First-principles data

- ordered In₂S₀.₅Se₂.₅ (C2/m, #12): PET-MAD-S 1.6 (machine-learned potential) G_Hill 23.64 GPa, Young's modulus (Voigt–Reuss–Hill average) 60.24 GPa, Hill-averaged Poisson ratio 0.274, polycrystalline longitudinal elastic wave velocity v_l 3.632 km/s, transverse acoustic velocity v_T in polycrystalline form 2.026 km/s, Debye characteristic temperature from elastic data 228.0 K
- CaAl₂C₂ (P3̄m1, #164): PET-OMat-S+D3(BJ) (machine-learned potential) G_Hill 111.7 GPa, Young's modulus (Voigt–Reuss–Hill average) 260.1 GPa, C11 296.8 GPa, C12 65.25 GPa, C13 48.88 GPa, C33 249.8 GPa
- Ti₃NbCN₃ (P4/mmm, #123): GFN1-xTB (tight binding) G_Hill 129.8 GPa, Young's modulus (Voigt–Reuss–Hill average) 333.2 GPa, C11 463.4 GPa, C12 158.8 GPa, C13 149.9 GPa, C33 462.8 GPa
- Sn₆STe₅ (P3̄m1, #164): MACE-MPA-0 (machine-learned potential) G_Hill 20.33 GPa, Young's modulus (Voigt–Reuss–Hill average) 52.14 GPa, C11 65.90 GPa, C12 23.86 GPa, C13 31.42 GPa, C33 54.46 GPa
- RhNi₂Co₃ (P4/mmm, #123): MACE-MPA-0 (machine-learned potential) G_Hill 115.7 GPa, Young's modulus (Voigt–Reuss–Hill average) 294.3 GPa, C11 381.1 GPa, C12 98.71 GPa, C13 163.7 GPa, C33 321.1 GPa
- VSiSb (P4/nmm, #129): PET-MAD-S 1.6 (machine-learned potential) G_Hill 103.2 GPa, Young's modulus (Voigt–Reuss–Hill average) 247.8 GPa, C11 251.8 GPa, C12 106.2 GPa, C13 72.17 GPa, C33 239.8 GPa
- Hf₂PdAl₃ (R3̄m, #166): MACE-MPA-0 (machine-learned potential) G_Hill 80.66 GPa, Young's modulus (Voigt–Reuss–Hill average) 201.9 GPa, C11 250.4 GPa, C12 80.12 GPa, C13 85.20 GPa, C33 220.4 GPa
- Sr₄BeCdP₂As₂ (Pm, #6): MACE-MPA-0 (machine-learned potential) G_Hill 17.17 GPa, Young's modulus (Voigt–Reuss–Hill average) 43.98 GPa, Hill-averaged Poisson ratio 0.280, polycrystalline longitudinal elastic wave velocity v_l 3.762 km/s, transverse acoustic velocity v_T in polycrystalline form 2.078 km/s, Debye characteristic temperature from elastic data 225.6 K
- Ir₂Bi₂SeS (P2₁, #4): PET-MAD-S 1.6 (machine-learned potential) G_Hill 77.41 GPa, Young's modulus (Voigt–Reuss–Hill average) 193.4 GPa, ω_max(Γ) of the simulation cell 295.6 cm-1, ΔH_mix relative to IrBiSe (P213) and IrBiS (P213) 10.40 meV atom⁻¹, Hill-averaged Poisson ratio 0.249, polycrystalline longitudinal elastic wave velocity v_l 4.342 km/s
- In₂Ga₄P₃As₃ (P3m1, #156): PET-OMat-S (machine-learned potential) G_Hill 35.16 GPa, Young's modulus (Voigt–Reuss–Hill average) 88.39 GPa, C11 110.8 GPa, C12 36.99 GPa, C13 30.77 GPa, C33 127.8 GPa
- Ti2NiAl9 (P-1): PET-OMat-S (machine-learned potential) G_Hill 46.02 GPa, Young's modulus (Voigt–Reuss–Hill average) 119.0 GPa, ω_max(Γ) of the simulation cell 390.9 cm-1, Hill-averaged Poisson ratio 0.293, polycrystalline longitudinal elastic wave velocity v_l 6.688 km/s, transverse acoustic velocity v_T in polycrystalline form 3.618 km/s
- MgZn₃Se₂Te₂ (P3m1, #156): SevenNet-0 (machine-learned potential) G_Hill 16.40 GPa, Young's modulus (Voigt–Reuss–Hill average) 43.91 GPa, C11 67.13 GPa, C12 35.90 GPa, C13 29.51 GPa, C33 84.12 GPa
- W₃MoS₇O (Pm, #6): PET-OMAD-S+D3(BJ) (machine-learned potential) G_Hill 50.89 GPa, Young's modulus (Voigt–Reuss–Hill average) 126.5 GPa, ω_max(Γ) of the simulation cell 550.1 cm-1, ΔH_mix relative to W₃MoS₈ (Pmm2) and W₃MoO₈ (Pmm2) 47.70 meV atom⁻¹, Hill-averaged Poisson ratio 0.243
- Ba₃Al₂WO₉ (P3̄m1, #164): GGA-PBEsol G_Hill 76.45 GPa, Young's modulus (Voigt–Reuss–Hill average) 197.1 GPa, C11 304.7 GPa, C12 100.3 GPa, C13 63.93 GPa
- Pb₅CdSe₆ (C2/m, #12): GGA-PBEsol G_Hill 25.68 GPa, Young's modulus (Voigt–Reuss–Hill average) 66.63 GPa, Hill-averaged Poisson ratio 0.297, polycrystalline longitudinal elastic wave velocity v_l 3.296 km/s, transverse acoustic velocity v_T in polycrystalline form 1.770 km/s
- ScInAl₂N₄ (C2/m, #12): PET-OMat-S (machine-learned potential) G_Hill 131.3 GPa, Young's modulus (Voigt–Reuss–Hill average) 322.8 GPa, Hill-averaged Poisson ratio 0.230, polycrystalline longitudinal elastic wave velocity v_l 8.301 km/s, transverse acoustic velocity v_T in polycrystalline form 4.918 km/s, Debye characteristic temperature from elastic data 745.0 K
- Ti₂NbIn (P4/mmm, #123): PET-OMat-S (machine-learned potential) G_Hill 39.19 GPa, Young's modulus (Voigt–Reuss–Hill average) 104.4 GPa, C11 137.6 GPa, C12 99.67 GPa, C13 89.60 GPa, C33 109.8 GPa
- AlCoRuNi (Pmmm, #47): r²SCAN (remark: doubtful) G_Hill 104.1 GPa, Young's modulus (Voigt–Reuss–Hill average) 266.3 GPa, Hill-averaged Poisson ratio 0.278, polycrystalline longitudinal elastic wave velocity v_l 6.398 km/s, transverse acoustic velocity v_T in polycrystalline form 3.546 km/s, Debye characteristic temperature from elastic data 509.3 K
- CaNiCu₄ (P6̄m2, #187): SevenNet-0 (machine-learned potential) G_Hill 40.13 GPa, Young's modulus (Voigt–Reuss–Hill average) 106.5 GPa, C11 140.7 GPa, C12 71.04 GPa, C13 77.45 GPa, C33 204.6 GPa
- InCdBiBr₄Cl₂ (C2, #5): PET-OMAD-S (machine-learned potential) G_Hill 5.40 GPa, Young's modulus (Voigt–Reuss–Hill average) 14.70 GPa, ω_max(Γ) of the simulation cell 196.4 cm-1, ΔH_mix relative to InCdBiCl₆ (P312) and InCdBiBr₆ (P312) 1.035 meV atom⁻¹, Hill-averaged Poisson ratio 0.362, polycrystalline longitudinal elastic wave velocity v_l 2.338 km/s
- CsKTl₂O₂ (Cm, #8): GGA-PBEsol G_Hill 11.43 GPa, Young's modulus (Voigt–Reuss–Hill average) 28.73 GPa, Hill-averaged Poisson ratio 0.257, polycrystalline longitudinal elastic wave velocity v_l 2.304 km/s, transverse acoustic velocity v_T in polycrystalline form 1.318 km/s
- NbTa2VC2 (Pm): PET-OMAD-S (machine-learned potential) G_Hill 95.50 GPa, Young's modulus (Voigt–Reuss–Hill average) 249.9 GPa, Hill-averaged Poisson ratio 0.308, polycrystalline longitudinal elastic wave velocity v_l 5.517 km/s, transverse acoustic velocity v_T in polycrystalline form 2.904 km/s, Debye characteristic temperature from elastic data 411.7 K
- Sc8Zr2MgZn (I4/mmm): MACE-MPA-0 (machine-learned potential) G_Hill 30.69 GPa, Young's modulus (Voigt–Reuss–Hill average) 76.44 GPa, C11 74.54 GPa, C12 33.18 GPa, C13 41.72 GPa, C33 68.05 GPa
- wurtzite AlN (P63mc): r²SCAN G_Hill 133.9 GPa, Young's modulus (Voigt–Reuss–Hill average) 332.0 GPa, C11 412.1 GPa, C12 139.8 GPa, C13 106.1 GPa, C33 387.1 GPa; vs experiment: shear modulus 130 GPa (polycrystal, ultrasonic), Young's modulus 330 GPa (commercial ceramic), C11 410 GPa (wurtzite, 300 K), C12 148.5 GPa (single crystal, ultrasonic pulse-echo), C13 99 GPa (wurtzite, 298 K), C33 389 GPa (wurtzite, 298 K)